Calculated properties

According to r2SCAN meta-GGA, NbTaHf2Ge2 in P-4m2 has a N(E) within ~0.2 eV of EF of 0.335 states/eV per atom, a direction-averaged ωp of 4.122 eV, a ħω_p,ab of 4.619 eV, an intraband plasma frequency ωp (E ∥ c) of 2.880 eV, an orientationally averaged ρλ figure of merit of 18.34 10⁻¹⁶ Ω m² and a ρλ perpendicular to the c-axis of 15.49 10⁻¹⁶ Ω m². At the MACE-MPA-0 (machine-learned potential) level, In3HfN4 in Pm-3m shows a heat of formation of -0.1 eV/atom. When IrNb (phase not stated) is measured, the band gap is 0 eV (a metal, no gap). According to PBEsol+DMFT, L10 IrNb has a calculated band gap Eg of 0.0 eV. At the HSE06 hybrid DFT level, GaCoRuZr in F-43m (remark: without LO-TO splitting) shows a maximum zone-center phonon frequency (no LO-TO splitting) of 240 1/cm. According to HSE06 hybrid DFT, ZnCd3Te3S in Pmm2 ([001] axis strained uniaxially by -1%) has a volume per atom of 31 Å³/atom. Experiment gives GaTaO4 (P2/c) a band gap of 4.61 eV (powder, diffuse reflectance). At the DD-r2SCANH+SOC level, wolframite-type gallium tantalate shows a calculated band gap Eg of 6.0 eV. At the PET-OMat-S (machine-learned potential) level, Ga4PNSb2 in Amm2 shows a softest optical mode frequency at q = 0 (negative if unstable) of 50.15 1/cm. According to r2SCAN meta-GGA, IrBaH6 in R-3m has a volume per atom of 12 Å³/atom. According to DFT (PBEsol), Mg2Hg2Se3Te in P-4m2 (ε_biax = +0.8% in the (100) plane) (remark: without LO-TO splitting) has a maximum zone-center phonon frequency (no LO-TO splitting) of 286 1/cm. According to DFT (PBEsol), magnesium germanium nitride in I-42d has a volume per atom of 12 Å³/atom. According to DFT (PBEsol), Al3ZnLa in I-4m2 has a volumetric mass density of 4.701 g/cm³, an average nearest-neighbor distance of 2.711 Å, a lattice parameter a of 4.298 Å, a c of 10.91 Å and a d_avg (Al site to first-shell neighbours) of 2.589 Å. According to r2SCAN+rVV10, IrRb4O4 in C2/m has a volume per atom of 21 Å³/atom. According to r2SCAN meta-GGA, AlNiPtCo2Si in I212121 (ε_biax = -0.5% in the (100) plane) has a N(E) within ~0.4 eV of EF of 0.829 states/eV per atom, a strain energy of 0.571 meV per atom and a mean biaxial stress (tension positive) of -1.407 GPa. At the DFT-LDA level, Mo2CrLi3O6 in C2/m (remark: not the ground state) shows a magnetic moment of 0.2 μB per atom. At the r2SCAN meta-GGA level, MgCsH3 in R-3m shows a heat of formation of -0.3 eV/atom. At the DFT-LDA level, HZO in I41/a shows a calculated band gap Eg of 4.2 eV.